{"formula": "PtIn3", "sg": "I4/mmm", "xc": "OFR2", "DOS near EF (about ±0.2 eV) [states/eV per atom]": 0.425, "average electron speed at the Fermi level [10⁵ m/s]": 9.283}
{"formula": "pyrochlore Pb2Ta2O7", "xc": "r2SCAN", "ρ [g/cm3]": 9.542, "mean distance to the closest neighbouring atom [Å]": 2.091, "a [Å]": 10.73, "mean bond length between the Pb site and its 2 nearest neighbours [Å]": 2.324}
{"formula": "FeGa4Al", "sg": "I4/mcm", "xc": "MACE-MPA-0 (machine-learned potential)", "average volume per atom [Å³/atom]": 15}
{"formula": "Ag3CuF8", "sg": "R-3m", "xc": "vdW-DF2", "remark": "without LO-TO splitting", "maximum zone-center phonon frequency (no LO-TO splitting) [1/cm]": 428}
{"formula": "Pb2Cd3SeTe4", "sg": "Cm", "xc": "GW (G0W0 from r2SCAN)", "computed bandgap [eV]": 1.7}
{"formula": "Nb11W", "sg": "Immm", "xc": "HSE06", "average volume per atom [Å³/atom]": 18}
{"formula": "Y4Co2Sn5", "sg": "C2/m", "case": "+1% equibiaxial strain in (010), other strain components zero", "xc": "SevenNet-0 (machine-learned potential)", "strain-induced change in total energy [meV atom⁻¹]": 2.294, "⟨σ∥⟩ (tension positive) [GPa]": 1.518}
{"formula": "SnGe3S4", "sg": "Pmmm", "case": "at p = 1 GPa", "xc": "LDA", "DOS near EF (about ±0.2 eV) [states/eV per atom]": 0.040}
{"formula": "CdHgZn3Se5", "sg": "Imm2", "xc": "Stillinger-Weber (force field)", "average volume per atom [Å³/atom]": 25}
{"formula": "C10H10O2S2", "sg": "C2/c", "case": "+1.5% equibiaxial strain in (010), other strain components zero", "xc": "r2SCAN+rVV10", "computed bandgap [eV]": 3.7}
{"formula": "Bi4O3Te3", "sg": "R3m", "xc": "r2SCAN+D4", "remark": "doubtful: it includes the strain energy of another functional's geometry", "enthalpy of formation [eV/atom]": -0.6}
{"formula": "fluorite CaF2", "xc": "LDA", "average volume per atom [Å³/atom]": 13, "experiment": "volume = 13.58 Å³/atom (diffraction)"}